Calculated properties

When gallium substituting for zinc (GaZn) in tetragonal ZnSn3O4 (I4mm, #107) (1/4 substitution) is calculated with r²SCAN+D3(BJ), the a-axis length is 5.340 Å, the cell length c is 9.310 Å, the avg. dopant–NN distance (4 neighbors) is 2.023 Å and the relative change in volume per atom is -0.740 %.
We ran DFT-PBEsol on tungsten substituting for titanium (WTi) in L10 TiAl (1/16 substitution) and found that its a-axis length is 2.786 Å, its cell length c is 4.040 Å, its avg. dopant–NN distance (12 neighbors) is 2.790 Å and its relative change in volume per atom is -0.512 %.
We ran DFT-PBE on tin substituting for aluminum (SnAl) in 2H-AlN (1/18 substitution) and found that its a-axis length is 3.154 Å, its cell length c is 5.094 Å, its avg. dopant–NN distance (4 neighbors) is 2.173 Å and its relative change in volume per atom is 3.223 %.
When a sheet of GeS is calculated with DFT-PBEsol, the a-axis length is 3.748 Å, the average nearest-neighbor distance is 2.372 Å, the thickness d from the bottommost to the topmost atom is 2.404 Å and the S–neighbour distance averaged over the 3 closest atoms is 2.470 Å.
When zirconium substituting for protactinium (ZrPa) in hexagonal PaPt3 (P63/mmc, #194) (1/6 substitution) is calculated with DFT-r2SCAN, the a-axis length is 5.706 Å, the cell length c is 5.024 Å, the avg. dopant–NN distance (12 neighbors) is 2.904 Å and the relative change in volume per atom is -1.542 %.
We ran DFT-r2SCAN on Ge substituting for As (site 1 of 2) in Pd2As (P-62m) (16.7% Ge) and found that its a-axis length is 6.688 Å, its cell length c is 3.616 Å, its avg. dopant–NN distance (9 neighbors) is 2.624 Å and its relative change in volume per atom is -0.673 %.
We ran rVV10 on rhombohedral SnCdSSe (R3m, #160) and found that its a-axis length is 4.166 Å, its cell length c is 23.90 Å, its crystal density is 4.744 g/cc, its average nearest-neighbor distance is 2.642 Å and its average layer spacing d_avg is 7.968 Å.
When YbSi (Cmcm) is measured, a = 4.19, c = 3.77 Å (on the paper's own axes) and the density is 8.169 g/cm³ (X-ray). We ran DFT-r2SCAN on orthorhombic YbSi (Cmcm, #63) and found that its a-axis length is 4.492 Å, its unit-cell parameter b is 10.54 Å, its cell length c is 3.869 Å, its crystal density is 7.295 g/cc, its average nearest-neighbor distance is 2.738 Å and its separation of the closest pair of atoms is 2.425 Å.
We ran PBE+D3(BJ) on P substituting for Se in MoSe2 (P63/mmc) (under -3% of biaxial strain in the (0001) plane, 25% P) and found that its a-axis length is 3.180 Å, its cell length c is 12.42 Å, its avg. dopant–NN distance (3 neighbors) is 2.422 Å and its relative change in volume per atom is -3.442 %.
We ran rev-vdW-DF2 on As substituting for Te (next to 3 Bi) in Ge2SbBiTe5 (P3m1) (20% As) and found that its a-axis length is 4.192 Å, its cell length c is 17.11 Å, its avg. dopant–NN distance (3 neighbors) is 2.835 Å and its relative change in volume per atom is -5.742 %.
When chlorine substituting for sulfur (ClS) (site 2 of 3) in orthorhombic Sn2S3Se (Imm2, #44) (1/12 substitution) is calculated with DFT-r2SCAN, the a-axis length is 7.408 Å, the unit-cell parameter b is 7.552 Å, the cell length c is 10.60 Å, the avg. dopant–NN distance (3 neighbors) is 2.792 Å and the relative change in volume per atom is 0.534 %.
When HfTaTi2O8 (Cmm2) is calculated with DFT-PBEsol, the a-axis length is 6.621 Å, the unit-cell parameter b is 6.697 Å, the cell length c is 6.101 Å, the crystal density is 7.159 g/cc, the average nearest-neighbor distance is 1.977 Å and the Ta–neighbour distance averaged over the 6 closest atoms is 1.992 Å.
When Ge substituting for Si in diamond cubic Si (Fd-3m) (1 in 32) is calculated with DFT-PBEsol, the a-axis length is 5.442 Å, the avg. dopant–NN distance (4 neighbors) is 2.391 Å and the relative change in volume per atom is 0.342 %.
In the lab, PbTe (Fm-3m) shows a = 6.46 Å (single crystal, 300 K) and a density of 8.16 g/cm³ (given as specific gravity). When rock salt PbTe is calculated with DFT-r2SCAN, the a-axis length is 6.536 Å, the crystal density is 7.965 g/cc, the average nearest-neighbor distance is 3.268 Å and the separation of the closest pair of atoms is 3.268 Å.
When monoclinic Mg3PAs (Pm, #6) is calculated with DFT-PBEsol, the a-axis length is 4.229 Å, the unit-cell parameter b is 4.334 Å and the cell length c is 6.202 Å.
When RuGa3 (P42/mnm) is measured, a = 6.473, c = 6.706 Å (diffraction). We ran DFT-PBEsol on tetragonal RuGa3 (P42/mnm, #136) and found that its a-axis length is 6.445 Å and its cell length c is 6.670 Å.